{"formula": "CaAuLi", "sg": "Imm2", "xc": "PET-OMAD-S (machine-learned potential)", "remark": "without LO-TO splitting", "top optical phonon [cm⁻¹]": 376}
{"formula": "YFe2SiP", "sg": "I4mm", "xc": "PBEsol", "bulk modulus [GPa]": 168}
{"formula": "Cs2N3I", "sg": "P4/mbm", "xc": "r2SCAN", "density [g/cm³]": 3.936, "mean distance to the nearest neighbour [Å]": 2.346, "lattice constant a [Å]": 6.566, "lattice constant c [Å]": 8.507, "mean distance from Cs to its 4 nearest neighbours [Å]": 3.288}
{"formula": "MgZn4S4Te", "sg": "R3m", "xc": "MACE-MPA-0 (machine-learned potential)", "bulk modulus [GPa]": 55}
{"formula": "InB4NAs4", "sg": "R3m", "case": "+2.4% biaxial strain in the (10-10) plane", "xc": "PBEsol", "remark": "without LO-TO splitting", "top optical phonon [cm⁻¹]": 883}
{"formula": "EuZn3In", "sg": "I4mm", "xc": "PBEsol", "density of states within about 0.2 eV of the Fermi level [states/eV per atom]": 1.346, "spin polarisation near the Fermi level [%]": 65.44, "shear modulus (Hill average) [GPa]": 19.19, "Young's modulus (Hill average) [GPa]": 52.11, "elastic constant C11 [GPa]": 85.91, "elastic constant C12 [GPa]": 40.46}
{"formula": "TiS2", "sg": "C2/m", "xc": "PBEsol", "remark": "without LO-TO splitting", "top optical phonon [cm⁻¹]": 412}
{"formula": "CaTiGa", "sg": "P4/nmm", "xc": "PBEsol", "calculated band gap [eV]": 0.0}
{"formula": "Sc3Sb2S", "sg": "Immm", "xc": "r2SCAN", "density of states within about 0.2 eV of the Fermi level [states/eV per atom]": 0.362}
{"formula": "TlSeS", "sg": "P21/c", "xc": "r2SCAN", "lowest optical phonon at the zone centre (negative if imaginary) [cm⁻¹]": 27.52, "mean electronic relative permittivity": 8.901, "long-wavelength refractive index (mean over directions)": 2.983}
{"formula": "Ti3N4", "sg": "R-3m", "xc": "PET-OMat-S (machine-learned potential)", "elastic constant C44 [GPa]": 89.32, "Poisson's ratio (Hill average)": 0.349, "longitudinal speed of sound in a polycrystal [km/s]": 8.124, "transverse speed of sound in a polycrystal [km/s]": 3.912, "elastic Debye temperature [K]": 606.1}
{"formula": "CuCdInS3", "sg": "Cm", "xc": "mBJ", "mean electron mass [electron masses]": 0.19}
{"formula": "Y2Ag", "sg": "I4/mcm", "xc": "r2SCAN", "density [g/cm³]": 5.700, "mean distance to the nearest neighbour [Å]": 3.133, "lattice constant a [Å]": 7.296, "lattice constant c [Å]": 6.254, "mean distance from the Y site to its 4 nearest neighbours [Å]": 3.136}
{"formula": "HfTiTa2Ge2", "sg": "I4mm", "xc": "MACE-MPA-0 (machine-learned potential)", "volume [Å³ per atom]": 18}
{"formula": "HfNb4", "sg": "R-3m", "xc": "r²SCAN+SOC", "volume [Å³ per atom]": 19}
{"formula": "Na2SrOsO6", "sg": "Fm-3m", "xc": "PBEsol", "lowest optical phonon at the zone centre (negative if imaginary) [cm⁻¹]": -142.6}
{"formula": "Sr2Au3Ge", "sg": "R-3m", "case": "-0.75% biaxial strain in the (0001) plane", "xc": "HSE06", "volume [Å³ per atom]": 23}
{"formula": "MnCd3O4", "sg": "Pmmm", "xc": "LDA", "net moment [μB per atom]": 0.0}
{"formula": "BaSrPBr", "sg": "R3m", "xc": "LAK", "remark": "doubtful", "hole mass (harmonic mean over directions) [m_e]": 2.291}
{"formula": "InGaSTe", "sg": "Pm", "case": "+2% biaxial strain in the (001) plane, other dimensions held", "xc": "DSH", "calculated smallest direct gap [eV]": 1.793}
{"formula": "Ag4SnBi", "sg": "P4/mmm", "xc": "AM05", "volume [Å³ per atom]": 20}
{"formula": "CaLaTi2O6", "sg": "R32", "xc": "WC", "calculated band gap [eV]": 0.0}
{"formula": "Mg2Zn2S3Se", "sg": "P3m1", "xc": "LDA", "volume [Å³ per atom]": 21}
{"formula": "YScZn2", "sg": "P4/mmm", "xc": "r²SCAN+D3(BJ)", "density of states within about 0.2 eV of the Fermi level [states/eV per atom]": 0.785, "mean Fermi velocity [10⁵ m/s]": 3.091, "Drude plasma energy (mean over directions) [eV]": 3.872, "Drude plasma energy (in the basal plane) [eV]": 4.349, "Drude plasma energy (along c) [eV]": 2.675, "resistivity times mean free path, ρλ (mean over directions) [10⁻¹⁶ Ω m²]": 13.71}
{"formula": "L12 VPd3", "xc": "PBEsol", "net moment [μB per atom]": 0.3}
{"formula": "CaGa2O4", "sg": "Fd-3m", "xc": "PET-MAD-S 1.6 (machine-learned potential)", "volume [Å³ per atom]": 12, "measured": "CaGa2O4 (P21/c): volume = 13.29 Å³/atom (diffraction)"}
{"formula": "CdZn2S2Se", "sg": "C222", "case": "+1.5% biaxial strain in the (001) plane, other dimensions held", "xc": "GLLB-SC", "calculated band gap [eV]": 1.5}
{"formula": "SrCuLaSe3", "sg": "P21/m", "xc": "r2SCAN", "energy of formation [eV per atom]": -1.8}
{"formula": "CsRbGeBr4", "sg": "I4mm", "case": "(110)-plane biaxial strain: -2%", "xc": "PBEsol", "energy relative to the unstrained cell [meV/atom]": 2.855, "mean in-plane stress, positive in tension [GPa]": -0.646}
{"formula": "Ba3MgO4", "sg": "Cmmm", "xc": "PBEsol+D3", "energy of formation [eV per atom]": -2.6}
{"formula": "LuH2O2Cl", "sg": "P21/m", "xc": "HSE06", "energy of formation [eV per atom]": -2.2}
{"formula": "Na3H2F", "sg": "P-3m1", "xc": "PBEsol", "hole mass (harmonic mean over directions) [m_e]": 2.112, "shear modulus (Hill average) [GPa]": 23.20, "Young's modulus (Hill average) [GPa]": 55.54, "elastic constant C11 [GPa]": 62.25, "elastic constant C12 [GPa]": 14.54}